Computed values

Crystal, Space group, System, Theory, Remark, Calculated band-gap energy [eV], measured
Zn2Pd2Ca (100) surface, I4/mmm, film thickness 8.2 Å, r²SCAN+D3(BJ)-ATM, -, 0.0, -
Cr3Ru, P4/mmm, "(110) surface, 6.0 Å film", r²SCAN+rVV10, doubtful, 0.0, "bulk Cr3Ru (Cr3Si type, Pm-3n): band gap = 0 eV (a metal, no gap)"
Ga3NiCo2 (110) surface, P4/mmm, film thickness 7.9 Å, HISS, -, 0.0, -
CsZnAgS2, Cmme, -, HSE06, -, 3.2, band gap = 2.12 eV (UV-vis diffuse reflectance)
AlCuZr (11-20) surface, P-6m2, film thickness 8.4 Å, PBEsol, -, 0.0, -
CrTl2NaCl6 (10-10) surface, P-3m1, film thickness 17.9 Å, HSE12s, -, 4.2, -
PtSnTaS6, Cm, "freestanding sheet, number of layers: 2", HSEsol, -, 0.0, -
CoPdSi4, R-3m, "(11-20) surface, 5.8 Å film", GAM, -, 0.0, -
Mn2Co4Ga2C, I4/mmm, -, PBEsol+SOC, -, 0.0, -
HgZnTe2, I-42d, "(110) surface, 6.7 Å film", r²SCAN+rVV10, -, 1.5, -
Pd3RhSc4, P4/mmm, -, HSE06, -, 0.0, -
CdGaSbTe, R3m, -, HSE06, -, 0.6, -
AgPb2ClBr4, C2/m, "(100) surface, 5.9 Å film", PBEsol, -, 2.0, -
TaZr2S5Te, Cm, -, rVV10, -, 0.0, -
Cd2BaCs2Te4 (010) surface, C2/m, film thickness 9.4 Å, PBEsol+D3(BJ), -, 1.1, -
AuPd2Pt (10-10) surface, R-3m, film thickness 8.0 Å, HSE12s, -, 0.0, -